How well do first-principles methods describe C4H6O2N4 (Cmcm)?

Volume. Calculations give 8.54 Å³/atom with r2SCAN+rVV10. Experiment gives 9.20 Å³/atom (299 K, diffraction).